formula & space group & functional & mean atomic volume [Å^3/atom] & observed \\
\hline
MgMn$_5$Ti(PO$_4$)$_6$ & P1 & r²SCAN+U & 12.6 & - \\
germanium difluoride & P2$_1$2$_1$2$_1$ & r²SCAN+rVV10 & 15.2 & volume = 16.73 Å³/atom (diffraction) \\
Rb2CeS2Cl2 & I4/mmm & r²SCAN+rVV10 & 32.9 & - \\
Sr$_8$As$_3$P$_2$ & Cmmm & r²SCAN+rVV10 & 31.9 & - \\
Rb5CeO4 & Cmmm & r²SCAN+rVV10 & 29.2 & - \\
C$_{18}$H$_{12}$O$_{14}$Yb$_2$ & P-1 & r²SCAN+rVV10 & 10.5 & volume = 10.81 Å³/atom (295 K, diffraction) \\
Ba$_{12}$Ag$_6$Al & Im-3 & DFT-r2SCAN & 42.2 & - \\
(NH$_4$)$_2$MnF$_6$ & P6$_3$mc & r²SCAN+U+rVV10 & 7.9 & - \\